| formula | space group | case | method | result | expt. |
|---|---|---|---|---|---|
| Sn2BiNbO6 | R3, rhombohedral | +3% uniaxial strain along [11-20] | hybrid DFT (HSE06) | calculated minimum vertical band gap 3.262 eV; directionally averaged hole effective mass (harmonic mean) 0.595 m_e | - |
| C6H3Cl2NO2 | P21/m, monoclinic | at 4 GPa | HSE06+D3(BJ) | calculated minimum vertical band gap 3.173 eV | - |
| wurtzite magnesium selenide | - | -0.75% uniaxial strain along [1-100] | DFT-PBEsol | calculated minimum vertical band gap 2.547 eV | unstrained MgSe (zinc blende, F-43m): band gap = 4.05 eV (300 K) |
| CH4N2S (thiourea) | Pmc21, orthorhombic | at 4 GPa | r2SCAN+D3(BJ)-ATM | calculated minimum vertical band gap 3.512 eV | - |
| WMoS3Se | - | sheet, +2% uniaxial strain in its plane, at right angles to a shortest lattice vector, other dimensions held | hybrid DFT (HSE06) | calculated minimum vertical band gap 2.025 eV; strain energy per atom 5.271 meV per atom; uniaxial stress as force per unit width (positive for tension) 2.811 N/m | - |
| BaSbAsO6 | P-31m, trigonal | - | evGW0@PBEsol | calculated minimum vertical band gap 5.494 eV | - |
| Rb2LiAgBr2Cl2 | Pmm2, orthorhombic | - | hybrid DFT (HSE06) | calculated minimum vertical band gap 4.448 eV; median optical transition energy E_med 10.19 eV | - |
| wurtzite CdTe | P63mc | +2.4% shear strain between [11-20] and [1-100] | DFT (r2SCAN) | calculated minimum vertical band gap 1.153 eV | CdTe (P63mc): band gap = 1.47 eV (film, UV-Vis absorption) |
| AgCdAlTe3 | Cm, monoclinic | +1.6% biaxial strain in the (001) plane | MS2 | calculated minimum vertical band gap 0.759 eV | - |
| K4WO5 | I4, tetragonal | +2% biaxial strain in the (110) plane | mBJ | calculated minimum vertical band gap 5.032 eV | - |
| BiAlB2O6 | C2, monoclinic | +1.12% shear strain between [100] and [010] | DFT (LDA) | calculated minimum vertical band gap 4.210 eV | - |
| Li7TaO6 | R3, rhombohedral | +0.5% biaxial strain in the (10-10) plane | evGW0@r2SCAN | calculated minimum vertical band gap 7.611 eV | - |
| Hg3Zn2STe4 | R3m | - | HISS | calculated minimum vertical band gap 0.592 eV; directionally averaged hole effective mass (harmonic mean) 0.157 m_e | - |
| C6H4ClNO | P21 | - | M06-HF | calculated minimum vertical band gap 9.120 eV | - |
| C9H9ClN2O2 | P-1, triclinic | - | HSE06+D3(BJ) | calculated minimum vertical band gap 3.581 eV; directionally averaged hole effective mass (harmonic mean) 3.019 m_e | - |
| Sn3HfO8 | C222, orthorhombic | - | hybrid DFT (HSE06) | calculated minimum vertical band gap 4.340 eV; Voigt–Reuss–Hill shear modulus 54.45 GPa; VRH-averaged elastic modulus E 148.2 GPa; Voigt-Reuss-Hill Poisson ratio ν_VRH 0.361; aggregate compressional wave velocity V_P 6.115 km s⁻¹; polycrystalline transverse sound velocity 2.852 km s⁻¹ | - |